Computed values

r2SCAN gives marcasite-type RuAs2 (Pnnm, No. 58) (under uniaxial strain of -1.5% in the [010] direction) an average electron effective mass of 0.74 m_0.
PBE predicts that GeSiO4 (C2, No. 5) has an average electron effective mass of 0.56 m_0.
r2SCAN+rVV10 predicts that Pb2ZrTiO6 (P4/mmm) (at 3 GPa) (remark: doubtful) has an average electron effective mass of 0.79 m_0.
PBE gives AlGaS3 (Cc, No. 9) (+1.5% biaxial (001) strain at constant perpendicular cell length) an average electron effective mass of 0.40 m_0.
r2SCAN predicts that Al2BP3 (P3m1, No. 156) (remark: doubtful) has an average electron effective mass of 0.35 m_0.
r2SCAN gives Ta2S5 (Pbam) an average electron effective mass of 0.46 m_0.
PBE gives MnSr2O4 (I4/mmm, No. 139) (remark: doubtful) an average electron effective mass of 0.38 m_0.
GFN1-xTB (tight binding) gives GeSi5N8 (Pm, No. 6) (biaxially strained by -2.25% in the (100) plane) (remark: doubtful) an average electron effective mass of 0.90 m_0.
PBE gives AlBN2 (P3m1, No. 156) (biaxially strained by +1% in the (0001) plane) (remark: doubtful) an average electron effective mass of 0.50 m_0.
GFN1-xTB (tight binding) gives Mo3WS8 (P-6m2, No. 187) (under uniaxial strain of +1.5% in the [11-20] direction) (remark: doubtful: it relaxed to a cell whose proportions differ from the given one's by over 8%) an average electron effective mass of 0.87 m_0.
PBE predicts that GeCdZn4O6 (Cm) has an average electron effective mass of 0.79 m_0.
When unstrained Ga2CdSe4 (I-4) is measured, the electron mass is 0.14 m_e (single crystal, 13 K, analysis of measured exciton spectra). mBJ gives defect chalcopyrite Ga2CdSe4 (biaxially strained by +3% in the (001) plane) an average electron effective mass of 0.22 m_0.
PBEsol+D3(BJ) predicts that GaInSe2 (P-6m2, No. 187) (+1.6% biaxial (0001) strain at constant perpendicular cell length) has an average electron effective mass of 0.07 m_0.
GLLB-SC predicts that Ga3P2As (Cc, No. 9) (biaxially strained by -2% in the (001) plane) (remark: doubtful) has an average electron effective mass of 0.26 m_0.
r2SCAN predicts that LuScLa2O6 (Pm, No. 6) has an average electron effective mass of 3.32 m_0.
PBEsol predicts that y-Y2Si2O7 (under uniaxial strain of +1% in the [100] direction) has an average electron effective mass of 0.48 m_0.